Calculated properties

Compound, Space group, Case, experiment, Method, Remark, Result
TaTiC2, #123, -, -, LDA, -, bulk modulus B0 325 GPa
L12 TiPd3, -, -, -, GGA-PBEsol, doubtful, mean density of states in a window of roughly ±0.2 eV centred on EF 0.324 states/eV per atom
InBN2, #115, +0.5% biaxial strain in the (110) plane, -, SevenNet-0 (machine-learned potential), -, "strain energy 0.376 meV/atom; average in-plane normal stress (+ tensile, − compressive) 1.173 GPa"
AlB2-type magnesium diboride, -, -, -, PET-MAD-S 1.6 (machine-learned potential), -, lowest ω_opt(Γ) (< 0 if imaginary) 325.6 cm-1
RbO3Cl, #160, -, volume 17.51 Å³/atom (diffraction), PBE+D3(BJ), -, volume per atom 17.9 Å^3/atom
HfTaCN, #123, on the lattice of TiTaCN, -, GGA-PBEsol, -, resistivity–mean free path product in the basal plane 7.255 10⁻¹⁶ Ω m²; ρ0 × λ (∥ c) 6.559 10⁻¹⁶ Ω m²
Ti2InB, #194, on the lattice of Ti2InC, -, PW91, -, mean density of states in a window of roughly ±0.2 eV centred on EF 0.579 states/eV per atom
shandite Ni3Sn2S2, -, +0.75% biaxial strain in the (0001) plane, "unstrained Ni3Sn2S2 (rhombohedral, R-3m): density 6.97 g/cm³ (calculated from X-ray cell); unstrained Ni3Sn2S2 (shandite, rhombohedral, R-3m): a = 5.468, c = 13.192 Å (293 K, hexagonal setting, powder XRD)", GGA-PBEsol, -, a 5.465 Å; c-axis length 12.96 Å; crystallographic density Dx 7.096 g/cc; mean NN distance 2.316 Å; shortest S–X distance (X in the first shell) 2.161 Å; longest S bond length in the first coordination shell 2.161 Å
cristobalite-type BPO4, I-4, at 1.5 GPa, -, GGA-PBEsol, -, calculated bandgap 7.39 eV
Sr2ZnP2, I4/mmm, -, -, mBJ, -, hole eff. mass (directional harmonic avg.) 0.505 m₀
CdS, P63/mmc, -, -, GGA-PBE, -, relative energy vs. the wurtzite polymorph 182.3 meV/atom
zinc-blende SiGe, F-43m, "-2.4% biaxial strain in the (001) plane, other dimensions held", -, GFN1-xTB (tight binding), -, "strain energy 15.63 meV/atom; average in-plane normal stress (+ tensile, − compressive) -4.769 GPa"
Nb2SC MAX phase, P63/mmc, -, "band gap 0 eV (a metal, no gap)", GGA-PBEsol, -, calculated bandgap 0.00 eV
alpha′-Ag3In, #221, -, volume 17.79 Å³/atom (diffraction), vdW-DF-C09, -, volume per atom 17.8 Å^3/atom
aluminium, -, +1.5% biaxial strain in the (001) plane, -, GGA-PBE, -, resistivity–mean free path product in the basal plane 4.998 10⁻¹⁶ Ω m²; ρ0 × λ (∥ c) 5.191 10⁻¹⁶ Ω m²
TaVCN, #156, on the lattice of TaNbCN, -, GGA-PBEsol, -, calculated bandgap 0.00 eV